AlGaAs2 (space group Cm) by MS2 → volume 23.0 Å³ per atom
Hf2ZrIn3C6 (space group P2/m) by DFT-PBEsol → volume 13.0 Å³ per atom
MgZnSiS4 (space group Imma) by DFT-PBEsol → volume 18.5 Å³ per atom
SnPb3 (space group P3m1) by DFT (LDA) → volume 37.7 Å³ per atom
HfVO4 (space group Cmmm) by DFT-PBE → volume 11.4 Å³ per atom
Zr2HfTiO8 (space group P1) by DFT-r2SCAN → volume 11.4 Å³ per atom
anatase-type ZrO2 by DFT-PBEsol → volume 14.1 Å³ per atom [observed: ZrO2 (P21/c): volume = 11.72 Å³/atom (diffraction)]
B-Ta2O5 (space group C2/c) by MACE-MPA-0 (machine-learned potential) → volume 12.4 Å³ per atom [observed: Ta2O5 (Pmmm): volume = 12.73 Å³/atom (diffraction)]
SnPtS4 (space group P2/m) by PET-MAD-S 1.6+D3(BJ) (machine-learned potential) → volume 20.7 Å³ per atom
Ta2B (space group Pbcn) by PET-OMat-S (machine-learned potential) → volume 14.9 Å³ per atom [observed: Ta2B (I4/mcm): volume = 13.56 Å³/atom (diffraction)]
rock-salt LiF by SevenNet-l3i5 (machine-learned potential) → volume 8.5 Å³ per atom [observed: volume = 8.17 Å³/atom (diffraction)]
vacancy-ordered double perovskite Rb2SnBr6 (space group Fm-3m) by DFT-PBEsol → volume 33.3 Å³ per atom
LiZn (space group Cmmm) by PET-MAD-S 1.6 (machine-learned potential) → volume 14.2 Å³ per atom [observed: LiZn (Fd-3m): volume = 15.14 Å³/atom (diffraction)]
Nb3WS4Se4 (space group Cm) by GFN1-xTB (tight binding) → volume 17.4 Å³ per atom
GaAlNAs (space group P3m1) by DFT (LDA) → volume 15.9 Å³ per atom
Na2LiTlTe3 (space group P4/mmm) by DFT-PBE → volume 34.4 Å³ per atom
Cd4S2SeTe (space group Cm) by PET-OMat-S+D3(BJ) (machine-learned potential) → volume 28.3 Å³ per atom
AlCu (space group R-3m) by DFT (LDA) → volume 12.9 Å³ per atom [observed: AlCu (C2/m): volume = 14.03 Å³/atom (diffraction)]
ordered Al1.5Ga0.5O3 (space group R3) by SevenNet-l3i5 (machine-learned potential) → volume 9.1 Å³ per atom
HfTa2NbC4 (space group C2/m) by DFT-PBEsol → volume 11.2 Å³ per atom
SnBiSbTe4 (space group R3m) by DFT (LDA) → volume 31.5 Å³ per atom
In3GaScAlN6 (space group Cm) by DFT-PBEsol → volume 13.7 Å³ per atom
zinc-blende TlBi by DFT-PBE → volume 42.7 Å³ per atom
cubic perovskite RbMnF3 by DFT-PBE (remark: not the ground state) → volume 15.9 Å³ per atom